PBE0 predicts that orthorhombic perovskite samarium scandium oxide has an isotropic shear modulus of 90.6 GPa, an orientation-averaged Young's modulus of 232 GPa, an effective isotropic Poisson ratio of 0.282, a C11 of 319 GPa, a C12 of 121 GPa and a C13 of 130 GPa.

B3LYP predicts that α-elemental tin has an isotropic shear modulus of 25.6 GPa, an orientation-averaged Young's modulus of 62.2 GPa, an effective isotropic Poisson ratio of 0.214, a C11 of 60.8 GPa, a C12 of 24.0 GPa and a C13 of 24.0 GPa. In the lab, Sn (Fd-3m) shows a C11 of 69 GPa (cubic, single crystal) and a C12 of 29.3 GPa (semiconducting form). In the lab, Sn (I41/amd) shows a shear modulus of 18 GPa and a Young's modulus of 55 GPa (298 K). In the lab, Sn (tetragonal, I41/amd) shows a Poisson's ratio of 0.33 (298 K).

r2SCAN predicts that cubic perovskite potassium trifluoronickelate has an isotropic shear modulus of 47.6 GPa, an orientation-averaged Young's modulus of 122 GPa, an effective isotropic Poisson ratio of 0.277, a C11 of 176 GPa, a C12 of 48.5 GPa and a C13 of 48.5 GPa. As measured, it has a shear modulus of 45.6 GPa (perovskite, 298 K, Hill average of measured single-crystal constants, ultrasonic pulse) and a Poisson's ratio of 0.273 (perovskite, 298 K, Hill average of measured single-crystal constants, ultrasonic pulse).

BEEF-vdW predicts that cerium hexaboride [Pm3̄m] has an isotropic shear modulus of 126 GPa, an orientation-averaged Young's modulus of 301 GPa, an effective isotropic Poisson ratio of 0.197, a C11 of 469 GPa, a C12 of 14.1 GPa and a C13 of 14.1 GPa. In experiments on it, the C11 is 473 GPa (single crystal, 200 K, ultrasonic) and the C12 is 16 GPa (experiment of Lüthi et al. 1984).

LDA gives elemental erbium [P6₃/mmc] an isotropic shear modulus of 29.3 GPa, an orientation-averaged Young's modulus of 73.0 GPa, an effective isotropic Poisson ratio of 0.245, a C11 of 82.1 GPa, a C12 of 22.6 GPa and a C13 of 31.2 GPa. As measured, Er (P63/mmc) has a shear modulus of 29.6 GPa (hcp), a Young's modulus of 70 GPa (single crystal, Hill average of measured single-crystal constants), a Poisson's ratio of 0.237 (298 K), a C11 of 84.1 GPa (single crystal), a C12 of 29.4 GPa (hexagonal, single crystal, 298 K) and a C13 of 22.7 GPa (hcp, single crystal, 298 K).

BEEF-vdW predicts that gadolinium hexaboride [Pm3̄m] has an isotropic shear modulus of 97.9 GPa, an orientation-averaged Young's modulus of 246 GPa, an effective isotropic Poisson ratio of 0.256, a C11 of 459 GPa, a C12 of 22.5 GPa and a C13 of 22.5 GPa. As measured, it has a Young's modulus of 209 GPa (polycrystal, 96.7% dense), a C11 of 467 GPa (single crystal, 200 K, ultrasonic) and a C12 of 51 GPa (single crystal, 200 K, ultrasonic).

r2SCAN+rVV10 predicts that antifluorite sodium monosulfide [Fm3̄m] has an isotropic shear modulus of 20.0 GPa, an orientation-averaged Young's modulus of 49.5 GPa, an effective isotropic Poisson ratio of 0.240, a C11 of 58.9 GPa, a C12 of 18.3 GPa and a C13 of 18.3 GPa. When it is measured, the C11 is 81.4 GPa (antifluorite) and the C12 is 33.4 GPa (antifluorite).

PBE+D3 predicts that lutetium nickel borocarbide [I4/mmm] has an isotropic shear modulus of 79.0 GPa, an orientation-averaged Young's modulus of 210 GPa, an effective isotropic Poisson ratio of 0.327, a C11 of 292 GPa, a C12 of 173 GPa and a C13 of 141 GPa. Experimentally, LuNi2B2C (I4/mmm) has a C11 of 293.9 GPa (77 K, ultrasonic phase method) and a C12 of 163.4 GPa (77 K, ultrasonic phase method).

vdW-DF-cx gives L12 Zr₃Al an isotropic shear modulus of 58.7 GPa, an orientation-averaged Young's modulus of 149 GPa, an effective isotropic Poisson ratio of 0.266, a C11 of 156 GPa, a C12 of 81.2 GPa and a C13 of 81.2 GPa. When it is measured, the Young's modulus is 135 GPa (L1_2).

rVV10 predicts that hafnium tin carbide MAX phase [P6₃/mmc] has an isotropic shear modulus of 82.8 GPa, an orientation-averaged Young's modulus of 207 GPa, an effective isotropic Poisson ratio of 0.248, a C11 of 233 GPa, a C12 of 62.7 GPa and a C13 of 101 GPa. When it is measured, the Young's modulus is 237 GPa.

vdW-DF2 gives face-centered cubic elemental rhodium an isotropic shear modulus of 109 GPa, an orientation-averaged Young's modulus of 275 GPa, an effective isotropic Poisson ratio of 0.262, a C11 of 304 GPa, a C12 of 137 GPa and a C13 of 137 GPa. Experimentally, Rh (Fm-3m) has a shear modulus of 150 GPa (fcc), a Young's modulus of 379 GPa (fcc), a Poisson's ratio of 0.26 (fcc, 293 K), a C11 of 412.6 GPa (single crystal, 300 K) and a C12 of 194 GPa (single crystal).

r2SCAN+D4 predicts that cubic dimagnesium stannide has an isotropic shear modulus of 37.2 GPa, an orientation-averaged Young's modulus of 88.5 GPa, an effective isotropic Poisson ratio of 0.188, a C11 of 90.3 GPa, a C12 of 25.8 GPa and a C13 of 25.8 GPa. Measurements on it find a shear modulus of 34.2 GPa (Voigt average from measured stiffnesses), a C11 of 82.4 GPa (sound velocities) and a C12 of 20.8 GPa.

HSE06+D3 predicts that coloradoite (mercury(II) telluride) has an isotropic shear modulus of 14.9 GPa, an orientation-averaged Young's modulus of 40.5 GPa, an effective isotropic Poisson ratio of 0.359, a C11 of 58.9 GPa, a C12 of 42.5 GPa and a C13 of 42.5 GPa. Experiment gives it a shear modulus of 14.6 GPa (290 K, Hill average from single-crystal stiffnesses), a Young's modulus of 39.4 GPa (290 K, Hill average from single-crystal stiffnesses), a Poisson's ratio of 0.344 (isotropic average of measured elastic constants), a C11 of 54.8 GPa (zincblende, 290 K) and a C12 of 38.1 GPa (zincblende, 290 K).

PBE+D3 predicts that NaCl-type stannous telluride has an isotropic shear modulus of 30.7 GPa, an orientation-averaged Young's modulus of 75.2 GPa, an effective isotropic Poisson ratio of 0.226, a C11 of 138 GPa, a C12 of -0.3 GPa and a C13 of -0.3 GPa. As measured, SnTe (Fm-3m) has a shear modulus of 19.7 GPa (ultrasonic pulse echo), a Young's modulus of 51.2 GPa (ultrasonic pulse echo), a Poisson's ratio of 0.267 (isotropic average of measured elastic constants), a C11 of 112.5 GPa (298 K) and a C12 of 7.5 GPa (298 K).

AM05 predicts that L12 scandium trialuminide has an isotropic shear modulus of 77.3 GPa, an orientation-averaged Young's modulus of 182 GPa, an effective isotropic Poisson ratio of 0.176, a C11 of 192 GPa, a C12 of 44.2 GPa and a C13 of 44.2 GPa. In experiments on it, the shear modulus is 68 GPa, the Young's modulus is 166 GPa (295 K) and the Poisson's ratio is 0.201.

HSE06+D3 gives bcc elemental tantalum an isotropic shear modulus of 81.0 GPa, an orientation-averaged Young's modulus of 217 GPa, an effective isotropic Poisson ratio of 0.337, a C11 of 308 GPa, a C12 of 178 GPa and a C13 of 178 GPa. In experiments on it, the shear modulus is 68.65 GPa, the Young's modulus is 186 GPa (wire), the Poisson's ratio is 0.35 (body-centered cubic), the C11 is 267 GPa (bcc) and the C12 is 157.4 GPa (single crystal, 298 K).

r2SCAN+rVV10 predicts that alpha-dibismuth tritelluride has an isotropic shear modulus of 18.3 GPa, an orientation-averaged Young's modulus of 45.5 GPa, an effective isotropic Poisson ratio of 0.243, a C11 of 70.1 GPa, a C12 of 18.8 GPa and a C13 of 18.5 GPa. Experiment gives it a shear modulus of 18 GPa (polycrystal, 300 K, resonant ultrasound), a Young's modulus of 47 GPa (polycrystal, 300 K, resonant ultrasound), a C11 of 68.5 GPa (280 K, ultrasound), a C12 of 21.8 GPa (280 K, ultrasound) and a C13 of 27 GPa (280 K, ultrasound).

r2SCAN gives diopside (calcium magnesium disilicate) an isotropic shear modulus of 73.6 GPa, an orientation-averaged Young's modulus of 182 GPa, an effective isotropic Poisson ratio of 0.237, a C11 of 214 GPa, a C12 of 74.9 GPa and a C13 of 59.2 GPa. When CaMgSi2O6 (C2/c) is measured, the shear modulus is 72.7 GPa (Brillouin scattering), the Young's modulus is 160.3 GPa (diopside) and the Poisson's ratio is 0.26 (diopside, isotropic mean value for mineral).

r2SCAN+D4 predicts that chalcopyrite CuGaS2 [I-42d] has an isotropic shear modulus of 39.5 GPa, an orientation-averaged Young's modulus of 103 GPa, an effective isotropic Poisson ratio of 0.307, a C11 of 121 GPa, a C12 of 71.9 GPa and a C13 of 73.5 GPa.

optB88-vdW gives rock-salt zirconium(IV) carbide [Fm3̄m] an isotropic shear modulus of 164 GPa, an orientation-averaged Young's modulus of 396 GPa, an effective isotropic Poisson ratio of 0.207, a C11 of 468 GPa, a C12 of 103 GPa and a C13 of 103 GPa. Experimentally, it has a shear modulus of 162 GPa, a Young's modulus of 414 GPa (cubic), a Poisson's ratio of 0.2, a C11 of 472 GPa (single crystal, 298 K, carbon-deficient, ZrC0.89 to ZrC0.94) and a C12 of 99 GPa (rock salt, single crystal).

r2SCAN+D3 gives rock-salt rubidium bromide an isotropic shear modulus of 7.37 GPa, an orientation-averaged Young's modulus of 19.0 GPa, an effective isotropic Poisson ratio of 0.291, a C11 of 38.7 GPa, a C12 of 3.5 GPa and a C13 of 3.5 GPa. Measurements on RbBr (Fm-3m) find a shear modulus of 6.46 GPa (rock salt, single crystal, 295 K, Hill average of single-crystal constants, ultrasonic pulse), a Young's modulus of 16.71 GPa (NaCl structure, polycrystal, 298 K, Voigt-Reuss-Hill average of single-crystal constants, from single-crystal elastic constants), a Poisson's ratio of 0.296 (298 K, adiabatic, Hill average of single-crystal elastic constants, ultrasonic), a C11 of 31.85 GPa (rock salt, single crystal) and a C12 of 4.93 GPa (single crystal, 300 K).

HSE06 gives scheelite-type barium molybdate(VI) an isotropic shear modulus of 25.3 GPa, an orientation-averaged Young's modulus of 66.4 GPa, an effective isotropic Poisson ratio of 0.314, a C11 of 94.0 GPa, a C12 of 49.9 GPa and a C13 of 41.7 GPa.

LAK gives B2 CuZn an isotropic shear modulus of 43.6 GPa, an orientation-averaged Young's modulus of 117 GPa, an effective isotropic Poisson ratio of 0.338, a C11 of 136 GPa, a C12 of 112 GPa and a C13 of 112 GPa. Experiment gives it a shear modulus of 36.9 GPa (298 K, Hill average of single-crystal elastic constants, ultrasonic), a Poisson's ratio of 0.356 (298 K, adiabatic, Hill average of single-crystal elastic constants, ultrasonic), a C11 of 129 GPa and a C12 of 109.7 GPa (experiment). Experiment gives CuZn (bcc) a Young's modulus of 98.067 GPa (polycrystal).

revTPSS predicts that chalcopyrite-type zinc germanium diphosphide has an isotropic shear modulus of 48.7 GPa, an orientation-averaged Young's modulus of 121 GPa, an effective isotropic Poisson ratio of 0.247, a C11 of 124 GPa, a C12 of 56.2 GPa and a C13 of 58.8 GPa.